With PET-OMat-S (machine-learned potential), we obtain for orthorhombic AlGaInSb3 in No. 44 (+1% (100) biaxial strain) an energy relative to the unstrained cell of 1.725 meV/atom and a mean in-plane stress, positive in tension of 0.849 GPa. Calculations on MgGeN2 in P3m1 (+1% biaxial strain in the (0001) plane) with PET-MAD-S 1.6 (machine-learned potential) yield a lowest optical phonon at the zone centre (negative if imaginary) of 174.6 cm⁻¹. Calculations on orthorhombic ordered Ta0.5Nb0.5P in No. 44 (-3% (010) biaxial strain) with HSEsol yield a theoretical band gap of 0.00 eV. Calculations on trigonal ordered In0.5Al0.5N in No. 156 (same cell size and shape as GaAlN2) with PBE yield a hole mass (harmonic mean over directions) of 0.648 m_e. With PBEsol, we obtain for a nanosheet of Bi3SbTe6 (strained +1.6% along both in-plane axes) a theoretical smallest direct gap of 1.071 eV. Calculations on trigonal ordered Cd0.5Hg0.5S0.5Te0.5 in No. 156 (ε = +1% along [0001], all other strain components zero) with SevenNet-0+D3(BJ) (machine-learned potential) yield a lowest optical phonon at the zone centre (negative if imaginary) of 22.86 cm⁻¹. With LDA, we obtain for orthorhombic AlAs2AuPb in No. 47 a theoretical band gap of 0.00 eV. With LDA, we obtain for rhombohedral ReTe2 (rhenium ditelluride) in No. 160 a density of states at the Fermi level of 0.787 states/eV per atom and a mean Fermi velocity of 2.554 10⁵ m/s. Calculations on hexagonal ordered W0.5Mo0.5O2 in No. 187 with PBEsol yield a theoretical smallest direct gap of 1.278 eV. With SevenNet-l3i5 (machine-learned potential), we obtain for Sr3MgNb2O9 in P-3m1 (+1% uniaxial strain along [11-20]) a volume of 13.4 Å³ per atom. With PET-MAD-S 1.6 (machine-learned potential), we obtain for Al2AsSb in P-4m2 a lowest optical phonon at the zone centre (negative if imaginary) of 83.55 cm⁻¹. Calculations on hexagonal ordered InSe0.5S0.5 in No. 187 with PBE+D3 (remark: without LO-TO splitting) yield a highest zone-center phonon frequency of 269 cm⁻¹. With PBE+D3(BJ), we obtain for monoclinic ordered W0.5Mo0.5Se0.25Te1.75 in No. 6 (-1% (001) biaxial strain) a volume of 24.0 Å³ per atom. Calculations on wurtzite aluminum antimonide (same cell size and shape as GaSb) with PBE0 yield a theoretical smallest direct gap of 2.341 eV. Experimentally, unstrained AlSb (F-43m) has a smallest direct gap of 2.22 eV (300 K, optical). Calculations on cubic AsCa3Cl3 in No. 221 with r2SCAN yield a volume of 27.2 Å³ per atom. Calculations on B4 zinc oxide (-0.8% (0001) biaxial strain) with Tersoff (force field) yield an energy relative to the unstrained cell of 1.049 meV/atom and a mean in-plane stress, positive in tension of -1.796 GPa. Calculations on Cs4ClBr3 in Cmmm (-1% biaxial strain in the (001) plane) with PBE+D4 yield a theoretical smallest direct gap of 4.393 eV. With PBEsol, we obtain for orthorhombic CCrNTi in No. 47 a longest distance from Cr to its first shell of neighbours of 2.103 Å. Calculations on tetragonal AsHg2RbSe in No. 119 with PBE (remark: without LO-TO splitting) yield a highest zone-center phonon frequency of 168 cm⁻¹. With GW (G0W0@LDA), we obtain for trigonal Au3CsSe2 in No. 164 (same cell size and shape as RbAu3Se2) a theoretical smallest direct gap of 2.857 eV. With PBE+U, we obtain for monoclinic CrF2O2V in No. 15 a largest spin moment on one atom of 2.980 μB. Calculations on hexagonal ordered Zn0.875Mg0.125 in No. 187 with PBEsol yield a density of states within about 0.2 eV of the Fermi level of 0.229 states/eV per atom. Calculations on hexagonal CNa2SSr2 in No. 174 with HSE03 yield a theoretical band gap of 0.43 eV. Calculations on α-tin with PBE yield a density of 5.355 g/cm³, a mean distance to the nearest neighbour of 2.881 Å, a lattice constant a of 6.653 Å and a mean distance from the Sn site to its 4 nearest neighbours of 2.881 Å. In the lab, it shows a density of 5.75 g/cm³ (grey, diamond, 298 K) and a = 6.483 Å (90 K).